Crystal	Symmetry	observed	Functional	Remark	Result
Rb2TcNCl5	I4/mmm	-	r2SCAN+rVV10	-	largest atomic moment 1.12 μB; magnetisation 0.00 T; lead of parallel spins over the best other order -6 meV per magnetic atom
CsCr2F5	Cmmm	-	r2SCAN+U	-	largest atomic moment 3.06 μB; magnetisation 0.00 T; lead of parallel spins over the best other order -23.3 meV per magnetic atom
MnPSe3	R-3	ordered moment = 4.666 μB (layered rhombohedral, powder, for Mn, 15 K, neutron magnetic PDF)	r2SCAN+rVV10	-	largest atomic moment 4.38 μB; magnetisation 0.00 T; lead of parallel spins over the best other order -45 meV per magnetic atom
CsAlCr2Se4	F222	-	DFT (PBE)	-	largest atomic moment 2.99 μB; magnetisation 0.00 T; lead of parallel spins over the best other order -371 meV per magnetic atom
NbVB4	Immm	-	DFT (r2SCAN)	-	largest atomic moment 0.73 μB; magnetisation 0.00 T; size of the spin polarisation at Fermi level 0.0 %; lead of parallel spins over the best other order -14 meV per magnetic atom
Ba2FeOsO6	P6_3mc	-	DFT (r2SCAN)	-	largest atomic moment 3.69 μB; magnetisation 0.17 T; lead of parallel spins over the best other order 20 meV per magnetic atom
NaMoSi2O6	C2/c	-	DFT (r2SCAN)	-	largest atomic moment 1.48 μB; magnetisation 0.00 T
CuV2O6	I4_122	CuV2O6 (triclinic, P-1): ordered moment = 0.7 μB (for Cu, 0 K, powder neutron diffraction with NMR extrapolation)	r2SCAN+U	-	largest atomic moment 0.66 μB; magnetisation 0.04 T; lead of parallel spins over the best other order 1 meV per magnetic atom
KTcO(PO4)	C2/m	-	DFT (r2SCAN)	-	largest atomic moment 1.11 μB; magnetisation 0.00 T; lead of parallel spins over the best other order -219 meV per magnetic atom
CaLaMnO4	P4/nmm	-	r2SCAN+U+rVV10	-	largest atomic moment 3.11 μB; magnetisation 0.00 T; lead of parallel spins over the best other order -9 meV per magnetic atom
TiNiZn	I4mm	-	DFT (r2SCAN)	-	largest atomic moment 0.40 μB; magnetisation 0.00 T; size of the spin polarisation at Fermi level 0.0 %; lead of parallel spins over the best other order -6 meV per magnetic atom
VMnCoAl	P4_2/mmc	-	DFT (r2SCAN)	the magnetic order is undecided	largest atomic moment 2.57 μB; magnetisation 0.10 T; size of the spin polarisation at Fermi level 73 %